Computed values

r2SCAN run on Ge1 Sc2 Te4 in R-3m, #166 finished: bulk modulus = 25 GPa
r2SCAN run on C3 Ir1 N3 Sr3 in P6_3/m, #176 finished: bulk modulus = 65 GPa
r2SCAN run on Ca1 Nb4 O6 in P4/mmm, #123 finished: bulk modulus = 202 GPa
r2SCAN run on Si1 Ta1 Tm1 in P4/nmm, #129 finished: bulk modulus = 122 GPa
r2SCAN run on As2 Mg1 O6 in P-31m, #162 finished: bulk modulus = 152 GPa
r2SCAN run on YZrGa3 in Cmcm finished: bulk modulus = 96 GPa
r2SCAN+rVV10 run on Ag1 Cl6 Rb2 Rh1 in P-3m1, #164 finished: bulk modulus = 15 GPa
r2SCAN run on Pd5 Te6 in C2/m, #12 finished: bulk modulus = 60 GPa
r2SCAN run on YMgIr in Pnma finished: bulk modulus = 100 GPa
r2SCAN+U run on Ag2 Mn1 O8 Ra1 V2 in P-3, #147 finished: bulk modulus = 88 GPa
r2SCAN run on La2WN3 in C2/c finished: bulk modulus = 157 GPa
r2SCAN run on zabuyelite (Li2CO3) in C2/c finished: bulk modulus = 60 GPa [expt.: bulk modulus = 31.5 GPa (powder, high-pressure neutron diffraction)]
r2SCAN run on Zr3Tc2Zn in P4/mmm finished: bulk modulus = 144 GPa
r2SCAN run on MgBe2 in P6/mmm finished: bulk modulus = 75 GPa
r2SCAN run on half-Heusler hafnium nickel tin finished: bulk modulus = 138 GPa
r2SCAN+U run on Cl1 S1 Sr1 in Immm, #71 finished: bulk modulus = 32 GPa
r2SCAN+rVV10 run on tetragonal TlSe in I4/mcm finished: bulk modulus = 31 GPa [expt.: bulk modulus = 26.8 GPa (TlSe type (TlSe I), polycrystal, 298 K, high-pressure X-ray diffraction)]
r2SCAN run on Cu1 Hf3 O1 in Cmcm, #63 finished: bulk modulus = 170 GPa
r2SCAN run on In1 Rh1 Sc2 in P4/mmm, #123 finished: bulk modulus = 94 GPa
r2SCAN run on Mg1 Nb1 Pd6 in Fm-3m, #225 finished: bulk modulus = 184 GPa
r2SCAN run on Sc2 Sn1 Te4 in C2/m, #12 finished: bulk modulus = 37 GPa
r2SCAN+rVV10 run on Bi1 Rh1 Te1 in P2_13, #198 finished: bulk modulus = 108 GPa
r2SCAN run on Ni2 Pd1 Si1 in Cmcm, #63 finished: bulk modulus = 201 GPa
r2SCAN run on Co4 Fe5 Ge1 in C2/m, #12 finished: bulk modulus = 185 GPa